## cubic BaSnO3 (space group Pm-3m)
r²SCAN results
volume: 14 Å³/atom
observed: volume 13.87 Å³/atom (diffraction)

## Cd3STe2 (space group C2)
MACE-MPA-0 (machine-learned potential) results
formation energy: -0.4 eV/atom

## ZrNi2Si2 (space group I4/mmm)
GGA-PBEsol results
resistivity times mean free path, ρλ (along c): 7.119 10⁻¹⁶ Ω m²

## MnAgZnIn (space group P4mm), -1.5% [110] uniaxial strain
r²SCAN results
remark: without LO-TO splitting
highest zone-center phonon: 196 cm-1

## Si2S3O (space group C2)
GGA-PBEsol results
volume: 20 Å³/atom

## AgAl (space group P4/nmm)
r²SCAN results
volume: 16 Å³/atom
observed: AgAl (R-3m): volume 17.18 Å³/atom (diffraction)

## BaYPt2 (space group Amm2)
PET-MAD-S 1.6 (machine-learned potential) results
shear modulus (Hill average): 19.83 GPa
Young's modulus (Hill average): 50.67 GPa
Poisson's ratio (Hill average): 0.277
longitudinal speed of sound in a polycrystal: 2.579 km/s
transverse speed of sound in a polycrystal: 1.432 km/s
elastic Debye temperature: 159.3 K

## V2Cu3Ir3 (space group P-6m2), cell parameters taken from V2Ru3Ir3
HSE12s results
calculated band gap: 0.0 eV

## MoCrN (space group P4/nmm)
HSE12s results
lowest optical phonon at the zone centre (negative if imaginary): 132.9 cm⁻¹

## Mg2HgZnSe4 (space group I-42m)
r²SCAN results
lowest optical phonon at the zone centre (negative if imaginary): 40.66 cm⁻¹

## TiMoGe (space group Pmmn)
GGA-PBEsol results
remark: without LO-TO splitting
highest zone-center phonon: 295 cm-1

## AgAlO2 (space group Pna21), -3.6% biaxial strain in the (001) plane
GGA-PBEsol results
remark: without LO-TO splitting
highest zone-center phonon: 848 cm-1
observed: unstrained AgAlO2 (3-layer polytype, R-3m): highest zone-centre phonon 711 cm⁻¹ (powder, Raman)

## BiSb3O8 (space group C2)
r²SCAN results
density: 7.491 g/cm³
mean distance to the nearest neighbour: 2.004 Å
lattice constant a: 12.07 Å
lattice constant b: 4.887 Å
lattice constant c: 5.453 Å
β of the conventional cell: 104.5 °

## Pd2In3 (space group P-3m1), -2.4% uniaxial strain along [0001]
optB88-vdW results
density of states within about 0.2 eV of the Fermi level: 0.327 states/eV per atom
energy relative to the unstrained cell: 4.058 meV/atom
uniaxial stress, positive in tension: -2.698 GPa

## Ta4BN (space group I-4m2)
GGA-PBEsol results
bulk modulus: 220 GPa

## FrLiHgTeSe (space group C2221)
r²SCAN+D3(BJ) results
remark: doubtful
mean electronic relative permittivity: 6.231
long-wavelength refractive index (mean over directions): 2.496

## MgZnCdSnSe4 (space group I-4)
GGA-PBEsol results
hole mass (harmonic mean over directions): 0.975 m_e

## KNaSe6At2 (space group R3)
r²SCAN results
formation energy: -0.3 eV/atom

## Ni3PtAu4 (space group R-3m)
MACE-MPA-0 (machine-learned potential) results
bulk modulus: 162 GPa

## Hf2HgI2Br2 (space group C2/m)
r²SCAN results
density: 7.089 g/cm³
mean distance to the nearest neighbour: 2.940 Å
lattice constant a: 19.57 Å
lattice constant b: 3.579 Å
lattice constant c: 6.529 Å
β of the conventional cell: 95.76 °

## ordered Sn0.125Si0.875 (space group R3), +3% (0001) biaxial strain
SCAN0 results
volume: 20 Å³/atom

## HfNb2N (space group P4/nmm)
MACE-MPA-0 (machine-learned potential) results
formation energy: -0.9 eV/atom

## ZnN6 (space group P21/c), +0.5% (100) biaxial strain
r²SCAN+rVV10 results
energy relative to the unstrained cell: 0.093 meV/atom
mean in-plane stress, positive in tension: 0.206 GPa

## Sr4YSc7O16 (space group Pm), under 2 GPa
GGA-PBEsol results
calculated band gap: 3.4 eV